Simulation summary

1. K2TlInTe4 [I-42m]: r2SCAN+rVV10 mean atomic volume 34.1 Å^3/atom
2. Hf3F11 [C2]: r²SCAN mean atomic volume 12.7 Å^3/atom
3. SnGe3Te4 [R3m]: r2SCAN+rVV10 mean atomic volume 28.8 Å^3/atom
4. GaAsO4 [Cmcm]: HSE mean atomic volume 11.3 Å^3/atom; vs experiment: GaAsO4 (P3121): volume 13.63 Å³/atom (293 K, diffraction)
5. Na2TiO3 [C2/c]: HSE mean atomic volume 10.9 Å^3/atom
6. Sr6MgH12Br2 [P-3]: r²SCAN mean atomic volume 15.7 Å^3/atom
7. CaZnAl [Pnma]: r²SCAN mean atomic volume 21.4 Å^3/atom
8. KBH4 [F-43m]: r²SCAN mean atomic volume 13.9 Å^3/atom; vs experiment: KBH4 (P42/nmc): volume 12.01 Å³/atom (diffraction)
9. MgAuGa [Pnma]: r²SCAN mean atomic volume 18.0 Å^3/atom; vs experiment: MgAuGa (P-62m): volume 17.62 Å³/atom (296 K, diffraction)
10. Nb3Re [P4/mmm]: r²SCAN mean atomic volume 17.0 Å^3/atom
11. ThAsSe [I4/mmm]: r2SCAN+rVV10 mean atomic volume 24.1 Å^3/atom
12. Ra2BiAcO6 [Fm-3m]: r2SCAN+rVV10 mean atomic volume 18.2 Å^3/atom
13. ThSnSe [P4/nmm]: GGA-PBEsol mean atomic volume 25.6 Å^3/atom
14. BaZn2S3 [P-4m2]: r²SCAN mean atomic volume 22.4 Å^3/atom
15. Mg2ScTaO6 [R-3]: r2SCAN+rVV10 mean atomic volume 10.9 Å^3/atom
16. RhPdPb4 [I422]: r²SCAN mean atomic volume 22.9 Å^3/atom
17. Na2Li3Hg2Bi5 [I4mm]: r²SCAN mean atomic volume 25.8 Å^3/atom
18. Ba15SrTi16O48 [Cm]: r2SCAN+rVV10 mean atomic volume 12.8 Å^3/atom
19. PbY2Th2O6 [I4/mmm]: r²SCAN mean atomic volume 17.6 Å^3/atom
20. Yb4Pd7Ge6 [Im-3m]: r²SCAN mean atomic volume 18.0 Å^3/atom
21. CoSn [P6/mmm]: r²SCAN mean atomic volume 16.6 Å^3/atom
22. NaPt3O4 [Pm-3n]: r²SCAN mean atomic volume 11.6 Å^3/atom; vs experiment: volume 11.51 Å³/atom (diffraction)
23. Na3LiF2 [R-3m]: r2SCAN+rVV10 mean atomic volume 17.2 Å^3/atom
24. LiCaAg [Pnma]: r²SCAN mean atomic volume 23.7 Å^3/atom